First-principles data

Task: estimate the LDA result for Ag5Cu (11-20) in P-3m1 (8.5 Å film).
Answer: calculated band gap 0.00 eV

Task: estimate the OFR2 result for Hf3ZrC3N in Cm.
Answer: N(E) within ~0.4 eV of EF 0.165 states/eV per atom

Q: What does r2SCAN give for a Si atom occupying a Ge lattice site in Cu2GeSe3 in P31m (1 in 6)?
A: The lattice parameter along the a axis is 6.832 Å, the length of lattice vector c is 6.465 Å, the average distance from the impurity site to the 4 nearest atoms is 2.322 Å and the ΔV_atom/V_atom is -0.113 %.

Task: estimate the HSE06 result for a neutral missing La atom in MgLaSn6 in P4/mmm (32-atom cell).
Answer: N(E) within ~0.4 eV of EF 0.399 states/eV per atom

Task: estimate the HSE06 result for ScNbSi in P4/nmm.
Answer: N(E) within ~0.2 eV of EF 0.682 states/eV per atom

Task: estimate the r2SCAN result for Sc3RuPt2 (110) in P4/mmm (7.0 Å film).
Answer: N(E) within ~0.2 eV of EF 0.699 states/eV per atom

Task: estimate the MS-B86bl result for neutral Pd on the Y site in Y2Pd2Ga3 in C2/m (28-atom cell).
Answer: N(E) within ~0.4 eV of EF 0.504 states/eV per atom

Q: What does HSE06 give for ordered In0.5Ga0.5SeTe in P1?
A: The average distance between In and its 4 nearest neighbours is 2.754 Å.

Task: estimate the LDA result for WAlSe4 in C2/m.
Answer: cell volume per atom 20.1 Å³/atom

Task: estimate the r2SCAN result for TaIr (100) in Pmma (13.7 Å film).
Answer: N(E) within ~0.2 eV of EF 0.560 states/eV per atom

Task: estimate the r2SCAN result for InBi3S2SeTe3 in Imm2.
Answer: N(E) within ~0.4 eV of EF 0.461 states/eV per atom

Task: estimate the r2SCAN+D4 result for the (001) surface of BiAlO3 in Pcca (19.6 Å film).
Answer: calculated direct band gap 2.379 eV

Task: estimate the PET-OMAD-S (machine-learned potential) result for neutral Ti on the Hf site in ordered Hf0.2Zr0.2Ti0.6N in I4mm (50-atom cell, from the pure elements).
Answer: formation energy -0.02 eV

Task: estimate the HSE03 result for Mg5In (100) in Amm2 (9.7 Å film).
Answer: calculated band gap 0.00 eV

Q: What does HSE06 give for a neutral H interstitial in cubic BaF2 in Fm-3m (24-atom cell)?
A: The maximum host-atom displacement is 0.012 Å.

Q: What does r2SCAN give for a neutral Rb self-interstitial in RbMg4Sb3 in R-3m (32-atom cell, from the pure elements)?
A: The formation energy is 1.86 eV.

Task: estimate the r2SCAN+D3(BJ)-ATM result for ordered In0.5Ga0.5P0.25Sb0.75 (11-20) in P3m1 (4.3 Å film).
Answer: VBM depth below vacuum 5.42 eV

Q: What does r2SCANh give for a S atom occupying an O lattice site (3-fold site) in Rb2H2SeO2Cl4 in Cmc21 (1 in 8)?
A: The calculated widest DOS gap near the Fermi level EF is 3.339 eV and the calculated occupied-unoccupied gap is 3.339 eV.

Task: estimate the HISS result for BaAg4Sb2 (100) in P42/mnm (8.5 Å film).
Answer: N(E) within ~0.2 eV of EF 0.203 states/eV per atom

Task: estimate the AM05 result for Sr3Pd4Bi2Sb2 in P-3m1.
Answer: N(E) within ~0.4 eV of EF 0.363 states/eV per atom

Q: What does LDA give for ordered PbSnSe1.5Te0.5 in Amm2?
A: The cell volume per atom is 26.8 Å³/atom.

Q: What does r2SCAN give for PtAu4Cu5 (101) in P4/mmm (11.0 Å film)?
A: The vacuum work function is 4.87 eV.

Task: estimate the LDA result for AgCu3Ni2Sn2 (11-20) in R-3m (10.7 Å film).
Answer: N(E) within ~0.2 eV of EF 0.440 states/eV per atom

Q: What does HSE06 give for NbMoSi (10-10) in P-62m (17.9 Å film) (remark: doubtful: it includes the strain energy of another functional's geometry)?
A: The surface formation energy is 2.98 J/m2.

Q: What does r2SCAN give for YGe (001) in I41/amd (10.6 Å film)?
A: The vacuum work function is 2.56 eV.

Q: What does HSE06 give for GeO2 in Pna21?
A: The cell volume per atom is 16.2 Å³/atom.
Experiment gives GeO2 (P42/mnm) a volume of 9.26 Å³/atom (diffraction).

Q: What does r2SCAN+SOC give for TaNb2VC2 (11-20) in P3m1 (6.1 Å film)?
A: The calculated band gap is 0.00 eV.

Q: What does HSE06 give for AgIn2SbTe2 in Cmc21?
A: The lattice parameter along the a axis is 13.85 Å, the b lattice parameter is 7.958 Å, the length of lattice vector c is 7.606 Å, the mass density is 5.662 g/cm^3, the average distance from each atom to its closest neighbor is 2.778 Å and the smallest interatomic separation is 2.723 Å.

Q: What does LDA+U give for a Mn atom occupying a Li lattice site in Li3NbO4 in I-43m (1 in 12)?
A: The M_tot per cell is 4 μ_B and the max. atomic spin moment ms is 4.345 μ_B.

Task: estimate the r2SCAN result for TaIrSi in Pnma.
Answer: lattice parameter along the a axis 6.400 Å, b lattice parameter 3.780 Å and length of lattice vector c 7.275 Å
As measured, it has a = 6.381, b = 3.787, c = 7.268 Å (diffraction, on the paper's own axes).

Task: estimate the r2SCAN result for AgCuAl2Se4 (100) in I-42m (5.6 Å film).
Answer: conduction band minimum below the vacuum level 4.67 eV

Task: estimate the HSE06 result for a neutral missing S atom (next to 1 Nb and 2 Sn) in NbMoSn2S8 in Pmm2 (24-atom cell, from the pure elements) (remark: doubtful: it includes the strain energy of another functional's geometry).
Answer: formation energy -0.40 eV